* 1T-vanadium(IV) sulfide, [11-20]–[0001] shear strain: +2.25%: rVV10 net moment 0.2 μB/atom
* tetragonal Fe4Al3 (I4/mmm): r2SCAN net moment 1.3 μB/atom
* orthorhombic CoPdNi4 (Cmmm): HISS (remark: doubtful: the cell isn't fully relaxed) net moment 1.0 μB/atom
* tetragonal WRu2Ni (I4/mmm), lattice fixed to that of WCo2Ni: SCAN net moment 0.0 μB/atom
* rhombohedral lanthanum iron oxide: r2SCAN net moment 1.0 μB/atom; vs measured: LaFeO3 (orthorhombic perovskite, Pnma): saturation moment per atom 0.0088 μB (single crystal, in a saturating field, weak ferromagnetic moment of canted antiferromagnet, bulk)
* monoclinic VF4 (vanadium(IV) fluoride) (P21/c): HSE06 net moment 0.2 μB/atom
* L10 iron platinum, +2% uniaxial deformation along [100]: HSE12s net moment 1.9 μB/atom; vs measured: unstrained FePt (P4/mmm): net moment 1.7 μB/atom
* tetragonal HfMnAu4 (P4/mmm), 8 GPa: r2SCAN net moment 0.7 μB/atom
* Ta3Ni (Pm-3n), on the lattice of V3Ni: PBEsol net moment 0.0 μB/atom
* B2 MnPd, under biaxial strain of +2% in the (110) plane, other dimensions fixed: r²SCAN+rVV10 (remark: not the ground state) net moment 2.3 μB/atom
* MnAl2Te4 (I-42m), +2.25% shear strain between [001] and [110]: LDA net moment 0.0 μB/atom
* EuAgSF (P4/nmm): HSE06 net moment 1.8 μB/atom
* tetragonal Cs2KMoBrF5 (I4mm), +3% biaxial strain parallel to (001): PBEsol net moment 0.3 μB/atom
* triclinic CoC2N2S2 (P-1): rVV10 net moment 0.0 μB/atom
* trigonal MgNdCo2P2 (P-3m1): HSE06 net moment 0.6 μB/atom
* 1T-VSe2 (P-3m1): SCAN net moment 0.4 μB/atom
* MnNi3Ga2 (P-3m1), -1.5% biaxial strain in the (0001) plane: r2SCAN net moment 0.8 μB/atom
* rhombohedral MnZnSe2 (R-3m): PBEsol (remark: not the ground state) net moment 1.2 μB/atom
* trigonal LiRuF6 (P312), +3% biaxial strain parallel to (11-20): BLYP net moment 0.4 μB/atom
* monoclinic Fe2CoPt3 (P2/m): WC net moment 1.5 μB/atom
* tetragonal Ca2FeO2F2 (I4/mmm): LDA+U net moment 0.6 μB/atom
* WPt2Co (Cmmm): r2SCAN net moment 0.6 μB/atom
* orthorhombic MgFe2O3 (Immm): r²SCAN+rVV10 net moment 1.3 μB/atom
* cubic MnNi7 (Fm-3m): HSE06 net moment 1.2 μB/atom